Calculated properties

| Formula | Space group | Case | Theory | Result | observed |
|---|---|---|---|---|---|
| Ga5AlN6 | P3m1, no. 156 | biaxially strained by -1.5% in the (0001) plane | PBEsol | a-axis lattice constant 3.123 Å; lattice parameter c 15.58 Å; volumetric mass density 5.798 g cm⁻³; mean NN distance 1.916 Å; d_min(Al–first shell) 1.891 Å; longest Al bond length in the first coordination shell 1.899 Å | - |
| Cr13CoP6 | P3m1, no. 156 | - | PBE | a-axis lattice constant 7.220 Å; lattice parameter c 5.143 Å | - |
| Sn2AsI | Pmc21 | -1.6% uniaxial strain along [001] | rev-vdW-DF2 | a-axis lattice constant 4.229 Å; unit-cell edge length b 4.975 Å; lattice parameter c 11.93 Å; volumetric mass density 5.810 g cm⁻³; mean NN distance 2.823 Å; d_min(As–first shell) 2.650 Å | - |
| Na2CoO2F | P-3m1, no. 164 | - | PBE+U | a-axis lattice constant 2.979 Å; lattice parameter c 16.16 Å | - |
| C15 ZrZn2 | - | at a pressure of 2.5 GPa | PBEsol | a-axis lattice constant 7.237 Å; volumetric mass density 7.780 g cm⁻³; mean NN distance 2.706 Å; d_min(Zr–first shell) 3.000 Å; longest Zr bond length in the first coordination shell 3.134 Å; volume change -2.005 % | ZrZn2 (C15 Cu2Mg type, Fd-3m) at ambient pressure: a = 7.396 Å; ZrZn2 (cubic, Fd-3m) at ambient pressure: density = 7.16 g/cm³ |
| HfSnS4 | P4/mmm, no. 123 | at a pressure of 1 GPa | PBE | a-axis lattice constant 4.434 Å; lattice parameter c 6.409 Å; volumetric mass density 5.606 g cm⁻³; mean NN distance 2.690 Å; mean S-site bond distance (CN = 9) 2.939 Å | - |
| defect chalcopyrite mercury gallium sulfide | - | biaxially strained by +0.5% in the (001) plane | PBEsol | a-axis lattice constant 5.538 Å; lattice parameter c 10.18 Å; volumetric mass density 4.983 g cm⁻³; mean NN distance 2.324 Å; d_min(Ga–first shell) 2.287 Å; longest Ga bond length in the first coordination shell 2.287 Å | unstrained HgGa2S4 (defect chalcopyrite, I-4): density = 5 g/cm³; unstrained HgGa2S4 (tetragonal, I-4): a = 5.507, c = 10.23 Å |
| Na10EuCd12 | I-43m, no. 217 | - | PBE+U | a-axis lattice constant 11.28 Å | - |
| TiSi2O6 | C2, no. 5 | biaxially strained by +0.5% in the (100) plane | PBEsol | a-axis lattice constant 9.389 Å; unit-cell edge length b 4.990 Å; lattice parameter c 5.717 Å; volumetric mass density 2.481 g cm⁻³; mean NN distance 1.647 Å; d_min(Ti–first shell) 1.802 Å | - |
| aluminum orthoniobate (AlNbO4) | Cmmm, no. 65 | biaxially strained by +2.4% in the (010) plane | PBE | a-axis lattice constant 6.586 Å; unit-cell edge length b 6.483 Å; lattice parameter c 3.067 Å; volumetric mass density 4.663 g cm⁻³; mean NN distance 1.973 Å; d_min(O–first shell) 1.944 Å | - |
| cubic monostrontium ruthenate | - | - | PBEsol | a-axis lattice constant 3.910 Å; volumetric mass density 6.572 g cm⁻³; mean NN distance 2.117 Å; d_min(O–first shell) 1.955 Å; longest O bond length in the first coordination shell 1.955 Å | SrRuO3 (orthorhombic, Pnma): density = 6.484 g/cm³ |
| Pt2SSe3 | P2/m | - | r2SCAN+D3(BJ) | a-axis lattice constant 8.237 Å; unit-cell edge length b 3.680 Å; lattice parameter c 8.294 Å; volumetric mass density 8.863 g cm⁻³; mean NN distance 2.459 Å; lattice parameter β (conventional cell) 100.8 degrees | - |
| ordered Rb2S0.5Te0.5 | R-3m, no. 166 | - | r2SCAN | a-axis lattice constant 5.778 Å; lattice parameter c 28.30 Å; volumetric mass density 3.054 g cm⁻³; mean NN distance 3.433 Å | - |
| indium(II) sulfide (InS) | Pnnm, no. 58 | - | r2SCAN | a-axis lattice constant 4.707 Å; unit-cell edge length b 10.66 Å; lattice parameter c 3.963 Å; volumetric mass density 4.907 g cm⁻³; mean NN distance 2.525 Å; minimum distance from In to any other atom 2.525 Å | a = 4.443, b = 10.642, c = 3.94 Å (diffraction, on the paper's own axes), density = 5.2 g/cm³ (orthorhombic, 298 K) |
| PrNiIn3Sn | Cmcm, no. 63 | - | PBE | a-axis lattice constant 4.525 Å; unit-cell edge length b 16.88 Å; lattice parameter c 7.358 Å | - |
| Ni2GeSi | Pmn21 | - | PBE | a-axis lattice constant 3.402 Å; unit-cell edge length b 5.331 Å; lattice parameter c 5.723 Å; volumetric mass density 6.979 g cm⁻³; mean NN distance 2.322 Å; d_min(Ni–first shell) 2.280 Å | - |